Simulation summary

| Formula | Space group | Case | Theory | Remark | Result | experimental value |
|---|---|---|---|---|---|---|
| IrPt3Si4 | Pm | -2.4% biaxial strain in the (010) plane | PBE | - | density of states within about 0.2 eV of the Fermi level 0.224 states/eV per atom; energy relative to the unstrained cell 13.81 meV/atom; mean in-plane stress, positive in tension -6.360 GPa | - |
| Al2PAs | P3m1 | - | GFN1-xTB (tight binding) | - | lowest optical phonon at the zone centre (negative if imaginary) 44.23 cm⁻¹ | - |
| WCrO6 | P4cc, No. 103 | - | PBEsol | - | volume 12.4 Å³ per atom | - |
| Zn4SeTe3 | Pmm2, No. 25 | - | PBEsol | doubtful | static dielectric constant 11.6 | - |
| TiPd2Hg | Fm-3m, No. 225 | on the lattice of TiPd2Zn | MS2 | - | density of states within about 0.2 eV of the Fermi level 0.655 states/eV per atom; mean Fermi velocity 4.300 10⁵ m/s | - |
| InBAsSb | R3m, No. 160 | - | PBE+D3(BJ) | - | lowest optical phonon at the zone centre (negative if imaginary) 51.89 cm⁻¹ | - |
| Ta2WMoSi8 | Cmm2 | - | PBE | - | lattice constant a 4.612 Å; lattice constant b 8.025 Å; lattice constant c 9.203 Å; density 8.446 g/cm³; mean distance to the nearest neighbour 2.645 Å; shortest distance from Si to its first shell of neighbours 2.626 Å | - |
| HfPd | Cmcm, No. 63 | - | PET-OMAD-S (machine-learned potential) | without LO-TO splitting | highest zone-center phonon 177 cm⁻¹ | - |
| BaSrSi4 | I-4m2 | -1.5% biaxial strain in the (001) plane | PBE | - | density of states within about 0.2 eV of the Fermi level 0.282 states/eV per atom | - |
| AsAlO3 | R3m, No. 160 | - | PBE | - | electron effective mass 0.74 electron masses | - |
| Nb5N6 | P63/mcm, No. 193 | - | PBE | - | density 7.409 g/cm³; mean distance to the nearest neighbour 2.156 Å; lattice constant a 5.224 Å; lattice constant c 10.40 Å; mean distance from the Nb site to its 6 nearest neighbours 2.172 Å | a = 5.193, c = 10.38 Å (diffraction) |
| o-hafnium dioxide | Pca21, No. 29 | - | PBEsol | - | volume 11.1 Å³ per atom | HfO2 (P21/c): volume = 11.53 Å³/atom (diffraction) |
| inverse perovskite barium lithium fluoride | - | +4.5% shear strain between [110] and [001] | PBEsol | - | mean distance to the nearest neighbour 2.133 Å; shortest distance from F to its first shell of neighbours 1.978 Å; longest distance from F to its first shell of neighbours 1.978 Å | - |
| CdZn3S2Se2 | R3m, No. 160 | -1.2% biaxial strain in the (11-20) plane | r2SCAN | without LO-TO splitting | highest zone-center phonon 341 cm⁻¹ | - |
| AgAuCuBi | P3m1, No. 156 | - | PBE | - | density of states within about 0.2 eV of the Fermi level 0.359 states/eV per atom | - |
| In4Ga2As3Sb3 | Amm2 | at 6 GPa | PBE+D4 | - | calculated band gap 0.00 eV | - |
| GaAlN2 | F-43m | - | r2SCAN | doubtful: it includes the strain energy of another functional's geometry | formation energy -1.09 eV per atom | - |
| FeNi3 | Pmmm, No. 47 | - | PBEsol | - | density 9.102 g/cm³; mean distance to the nearest neighbour 2.447 Å; lattice constant a 2.453 Å; lattice constant b 3.496 Å; lattice constant c 4.934 Å; mean distance from the Ni site to its 12 nearest neighbours 2.463 Å | - |
| KInClBr | P4mm, No. 99 | - | GW (G₀W₀@PBE) | - | calculated band gap 4.01 eV | - |
| SrPbTi2O6 | Pmm2, No. 25 | on the lattice of SrPbZr2O6 | PBE | - | mean distance to the nearest neighbour 2.051 Å; mean distance from the Ti site to its 6 nearest neighbours 2.114 Å | - |
| MnPtP | P-62m, No. 189 | - | PBE | - | magnetic moment 1.05 μB per atom | - |
| BaPbHf2O6 | P4/mmm, No. 123 | at 2.5 GPa | PBEsol | - | calculated band gap 3.44 eV | - |
| LaYTe3 | P3m1, No. 156 | - | MACE-MPA-0 (machine-learned potential) | - | volume 35.7 Å³ per atom | - |
| SnSi2Ge3 | P3m1, No. 156 | - | PET-OMAD-S (machine-learned potential) | - | volume 23.5 Å³ per atom | - |
| ScAuSi | P-6m2, No. 187 | - | LDA | - | volume 16.9 Å³ per atom | volume = 17.42 Å³/atom (diffraction) |
| ScGaAl2N4 | P3m1, No. 156 | - | MACE-MPA-0 (machine-learned potential) | - | bulk modulus 162 GPa | - |
| SnGe2Si2 | Cm, No. 8 | - | r2SCAN | - | calculated band gap 0.48 eV | - |
| 2H-zinc(II) sulfide | - | +2.4% biaxial strain in the (0001) plane | MACE-MPA-0 (machine-learned potential) | - | volume 21.0 Å³ per atom | unstrained ZnS (P63mc): volume = 19.81 Å³/atom (diffraction) |
| AlNO4 | P3221, No. 154 | - | SevenNet-l3i5 (machine-learned potential) | - | volume 10.7 Å³ per atom | - |
| Mo6BC3 | Amm2, No. 38 | - | PET-OMAD-S (machine-learned potential) | - | formation energy 0.01 eV per atom | - |
| W7Nb | P-4m2, No. 115 | - | PET-OMat-S (machine-learned potential) | - | volume 16.7 Å³ per atom | - |
| Hf3CoNiSi3 | Amm2, No. 38 | +1.6% biaxial strain in the (001) plane | SevenNet-0 (machine-learned potential) | - | volume 15.4 Å³ per atom | - |